* K₂Se₂Te (space group Immm): r²SCAN+rVV10 (remark: without LO-TO splitting) highest zone-center phonon 166 cm⁻¹
* Br₃Cl₂LaO₄ (space group P1̄): r²SCAN+rVV10 (remark: without LO-TO splitting) highest zone-center phonon 820 cm⁻¹
* Cs₂S₃Sn (space group Cmcm): r²SCAN+rVV10 (remark: without LO-TO splitting) highest zone-center phonon 373 cm⁻¹
* hexagonal Na₃Sb (space group P6₃/mmc): r2SCAN (remark: without LO-TO splitting) highest zone-center phonon 203 cm⁻¹
* Na2InAlS4 (space group I-4): r²SCAN+rVV10 (remark: without LO-TO splitting) highest zone-center phonon 451 cm⁻¹
* Na2TeO4 (space group Cmmm): r2SCAN (remark: without LO-TO splitting) highest zone-center phonon 742 cm⁻¹
* YIO4 (space group P2/c): HSE06 (remark: without LO-TO splitting) highest zone-center phonon 728 cm⁻¹
* Li₂O₁₅Si₇ (space group Aem2): r²SCAN+rVV10 (remark: without LO-TO splitting) highest zone-center phonon 1241 cm⁻¹
* AgSbP2S6 (space group P21): r2SCAN (remark: without LO-TO splitting) highest zone-center phonon 636 cm⁻¹
* Ba₂NaTe₄Tl (space group I4̄2m): r²SCAN+rVV10 (remark: without LO-TO splitting) highest zone-center phonon 150 cm⁻¹
* BiITe (space group F4̄3m): r²SCAN+rVV10 (remark: without LO-TO splitting) highest zone-center phonon 146 cm⁻¹; vs measured: BiITe (trigonal layered ambient-pressure phase, P3m1): highest zone-centre phonon = 150 cm⁻¹ (single crystal, polarised Raman spectroscopy)
* HgSiTe₄Zn (space group I4̄): r²SCAN+rVV10 (remark: without LO-TO splitting) highest zone-center phonon 359 cm⁻¹